Simulation summary

Compound, Space group, System, Theory, Remark, Calculated E_gap [eV], measured
FeMnPdNi, #47, -, PBE, -, 0.00, -
LiInCl2, #166, at 9 gigapascals, HSE06+SOC, -, 0.96, -
WMoS4, #187, -, GW (G0W0@PBEsol), -, 1.42, "WMoS4 (alloy, P63/mmc): band gap 1.4 eV (photoluminescence at ambient conditions)"
MgSn2TeO6, Fm-3m, on the lattice of MgPb2TeO6, r²SCAN, -, 2.66, -
In2GaAlAs4, #6, -, r²SCANh, -, 0.83, -
niobium(V) oxide (Nb2O5), #139, -, PBE0@PBE, -, 3.58, Nb2O5 (amorphous): band gap 3.4 eV
GeSc2SeTe3, #44, "(100) biaxial strain, ε = -2.25%", RPBE, doubtful: the gap is so narrow that the bands may be crossed or inverted, 0.12, -
V2MoRu3Si3, Amm2, on the lattice of Ta2MoRu3Si3, PBEsol, -, 0.00, -
MgS2, #166, initially R-3m, PBE0, -, 2.75, -
BiSbTe3, #8, -, PBEsol+D3(BJ), -, 0.28, -
Ge3Se2O4, C2, -, PBE, -, 1.01, -
MoTe2, -, sheet, PBE, -, 1.08, -